Q: What does r²SCAN+rVV10 give for BiS₂ in C2/m?
A: The volume is 24.5 Å³/atom.

Q: What does r²SCAN+U give for orthorhombic Ni₄Nb₂O₉ in Pbcn?
A: The volume is 10.6 Å³/atom.
In the lab, it shows a volume of 10.57 Å³/atom (diffraction).

Q: What does r²SCAN give for LiTiAl₂ in I4/mmm?
A: The volume is 15.9 Å³/atom.

Q: What does r²SCAN give for ReC in Pm3̄m?
A: The volume is 11.6 Å³/atom.

Task: estimate the HSE06 result for TaSbO₅ in Cc.
Answer: volume 11.8 Å³/atom

Task: estimate the r²SCAN result for MgCo₂O₄ in P2/m.
Answer: volume 9.2 Å³/atom

Q: What does r²SCAN give for Mn₃Bi in Cmcm?
A: The volume is 19.2 Å³/atom.

Q: What does HSE06+D3 give for TlInSe₂ in R3m?
A: The volume is 25.7 Å³/atom.
When TlInSe2 (I4/mcm) is measured, the volume is 27.77 Å³/atom (diffraction).

Q: What does r²SCAN+rVV10 give for Li₂BiSbS₄ in P2/m?
A: The volume is 20.7 Å³/atom.

Q: What does HSE06 give for CdAlSbTe in R3m?
A: The volume is 32.0 Å³/atom.

Task: estimate the r²SCAN+rVV10 result for Ba5In2Se8 in Cmcm.
Answer: volume 34.1 Å³/atom

Q: What does r²SCAN+rVV10 give for Ca₂PdV₂O₈ in P1̄?
A: The volume is 13.3 Å³/atom.